Calculated properties

formula, symmetry, system, observed, functional, remark, calculated electronic band gap [eV]
NbP, #109, under biaxial strain of +0.5% in the (001) plane, "unstrained NbP (non-centrosymmetric tetragonal, I41md): band gap = 0 eV (metallic, no gap)", HSEsol+SOC, -, 0.00
Y2FeAlO6, #225, at p = 20 GPa, -, PBE, -, 0.00
GeS, -, 2D slab, -, PBE, doubtful: it relaxed to a cell whose proportions differ from the given one's by over 8%, 1.74
FeCo2NiB4, #6, "+2% biaxial strain parallel to (010), zero out-of-plane strain", -, PBEsol, -, 0.00
SnBiF, #187, -, -, rVV10, -, 0.00
La4SbP3, #221, -, -, PBE, -, 0.00
Li2BiNbO6, #146, -, -, PBE, -, 1.65
calcite-type CdCO3, -, -, -, HSEsol, -, 4.38
La3Ti2ScO9, P4/mmm, -, -, HSE06, -, 0.00
Na6SbBi, #187, uniaxial strain ∥ [0001]: +1%, -, WC, doubtful: the gap is so narrow that the bands may be crossed or inverted, 0.04
RuNiAl2, #123, under biaxial strain of +1% in the (110) plane, -, PBE, -, 0.00
CSi3O8, #12, -, -, SCAN, -, 3.60
GaAl5P6, #25, -, -, r2SCAN, -, 1.90
InAlPSb, #25, uniaxial strain ∥ [001]: -3%, -, GW (G₀W₀@LDA), -, 0.63
1T-SnSe2, -, -, band gap = 1.02 eV, GW (G₀W₀@PBE), -, 0.81
t-HfO2, -, uniaxial strain ∥ [001]: -0.5%, unstrained HfO2 (phase not stated): band gap = 5.8 eV (approximate), HSE06@PBE, -, 6.47